| crystal | symmetry | case | functional | result | expt. |
|---|---|---|---|---|---|
| tetragonal Ge1 Li2 Mg1 S4 | I-4, No. 82 | - | r2SCAN | ρ_calc 2.37 g/cm³; cohesive energy E_c 3.77 eV per atom | - |
| cubic perovskite CsCdF3 | Pm-3m, No. 221 | - | HSE06 | formation energy per atom -2.56 eV per atom | - |
| orthorhombic Ba2 F6 Pd1 | Cmce, No. 64 | - | r2SCAN | mean atomic volume 16.5 Å3/atom | volume 18.02 Å³/atom (diffraction) |
| trigonal B2 F1 O4 Sb1 | P31, No. 144 | - | DD-r2SCANH with spin-orbit coupling | DD-r2SCANH minimum direct gap minus fundamental gap 0.08 eV | - |
| hexagonal As1 Cr1 O3 | P6322, No. 182 | - | r2SCAN+rVV10 | mean atomic volume 12.9 Å3/atom | - |
| rhombohedral Ca3 Ge5 Ir3 | R3m, No. 160 | - | r2SCAN | magnetic moment 0.00 μB per atom | - |
| cubic Gd1 Hg1 Pd2 | Fm-3m, No. 225 | - | r2SCAN | ρ_calc 12.19 g/cm³; energy relative to the most stable decomposition products 37 meV per atom; cohesive energy E_c 3.84 eV per atom; electronic DOS g(E_F) 0.50 per eV per atom | - |
| KAs2Te | C2/m | - | r2SCAN+rVV10 | gravimetric O2 uptake in the first step 3.4 % | - |
| CoF3 | C2/c | - | r2SCANh | calculated bandgap energy 2.89 eV | - |
| orthorhombic Al1 P3 Si1 | Pnma, No. 62 | - | r2SCAN | formation energy per atom -0.38 eV per atom | - |
| triclinic Cu4 Na3 O8 | P-1, No. 2 | - | r2SCAN | magnetic moment 0.07 μB per atom | - |
| SrMg2P2 | P-3m1 | - | r2SCANh | magnetic moment 0.00 μB per atom | - |
| rhombohedral Ni1 Te3 | R-3c, No. 167 | - | r2SCAN+rVV10 | calculated bandgap energy 0.00 eV | - |
| hexagonal B6 Hf1 Ta1 Ti1 | P63/mmc, No. 194 | pair: Ta Ti | PET-MAD, in a cluster expansion on structures that the potential relaxed and DFT didn't | disordering temperature T_dis (MLIP-CE) 158 K; onset temperature of the fully disordered phase (ML-potential cluster expansion) 181 K; antisite concentration at 1000 K from a cluster expansion fitted to a machine-learned potential 50 %; cluster-expansion ordering energy based on a machine-learned interatomic potential 4 meV per atom | - |
| rhombohedral Ac1 Fe2 La1 O6 | R-3, No. 148 | - | PET-OMat, harmonic, on a structure that the potential relaxed and DFT didn't | MLIP-predicted lowest ω_opt(Γ) (< 0 if imaginary) -42 cm^-1; maximum phonon frequency at Γ from a machine-learned interatomic potential (no NAC) 672 cm^-1; lowest phonon frequency at cell-doubling wavevectors from a machine-learning potential (negative if imaginary) 19 cm^-1; most negative phonon frequency (MLIP, 0 if no imaginary modes) -42 cm^-1; MLIP maximum phonon frequency 674 cm^-1 | - |
| BeO | P42/mnm | - | HSE06 | magnetic moment 0.00 μB per atom | - |
| triclinic Cl11 N4 P5 | P1, No. 1 | - | r2SCAN+D4 | formation energy per atom -0.74 eV per atom | - |
| CsCl-type IrGa | Pm-3m | - | PBE | magnetic moment 0.00 μB per atom | - |
| hexagonal Cs3 F5 Mn1 | P63/mcm, No. 193 | - | r2SCAN+U | mean atomic volume 21.4 Å3/atom | - |
| monoclinic Cl6 Co1 V1 | C2, No. 5 | - | r2SCAN+U | formation energy per atom -1.15 eV per atom | - |
| monoclinic Cu1 La2 O6 Sn1 | P21/c, No. 14 | - | r2SCAN+rVV10 | maximum local magnetic moment 0.54 μ_B; magnetisation μ_0M 0.00 T; ferromagnetic stabilization energy relative to the lowest competing magnetic order -110 meV per magnetic atom | - |
| Ba2Sr2Ta2O9 | P-3m1 | - | r2SCANh | calculated min. direct gap 4.92 eV; calculated energy gap including spin-orbit interaction 4.76 eV; ρ_calc 6.94 g/cm³; energy relative to the most stable decomposition products 21 meV per atom | - |
| trigonal B1 Na1 S2 Ta2 | P-3m1, No. 164 | - | r2SCAN | formation energy per atom -1.16 eV per atom | - |
| Li2Mn4Au3 | Aem2 | - | r2SCAN | magnetic moment 0.00 μB per atom | - |